DFT results

When unstrained NiSi2 (Fm-3m) is measured, the volume is 13.17 Å³/atom (diffraction).
Q: What does PET-OMAD-S (machine-learned potential) give for CaF2-type NiSi2 (-4.5% [001] uniaxial strain)?
A: The volume is 12.9 Å³ per atom.

Q: What does GGA-PBEsol give for O6Sr2TaTi in P4/mmm?
A: The volume is 12.5 Å³ per atom.

Measurements on CaS (Fm-3m) find a volume of 23.03 Å³/atom (diffraction).
Q: What does PET-OMat-S (machine-learned potential) give for rock-salt CaS in Fm-3m?
A: The volume is 23.4 Å³ per atom.

Q: What does r²SCAN give for GeSi7 in P-43m (-1.2% biaxial strain parallel to (001))?
A: The volume is 20.1 Å³ per atom.

Q: What does MACE-MPA-0 (machine-learned potential) give for AgGeLiO3 in Pmm2?
A: The volume is 13.8 Å³ per atom.

Q: What does PET-OMat-S+D3(BJ) (machine-learned potential) give for Cd2O7Sb2 in Fd-3m (-2% biaxial strain parallel to (001))?
A: The volume is 12.4 Å³ per atom.

Q: What does PET-OMat-S (machine-learned potential) give for AlAs3In4Sb2 in Cm?
A: The volume is 30.8 Å³ per atom.

Q: What does PET-OMAD-S (machine-learned potential) give for TiTaGeSi3 in C2 (-3.6% biaxial strain in the (100) plane)?
A: The volume is 13.7 Å³ per atom.

Task: estimate the rev-vdW-DF2 result for Re4Se5S3 in Cm.
Answer: volume 19.6 Å³ per atom

Q: What does GGA-PBE give for B2Cr7Y3 in P6_3/mmc?
A: The volume is 14.5 Å³ per atom.

As measured, unstrained F3Nb2O2 (C2/c) has a volume of 12.79 Å³/atom (296 K, diffraction).
Task: estimate the GGA-PBEsol result for F3Nb2O2 in C2/c (+2% biaxial strain parallel to (001)).
Answer: volume 13.0 Å³ per atom

Task: estimate the revPBE result for AuCl2Li in Amm2.
Answer: volume 23.3 Å³ per atom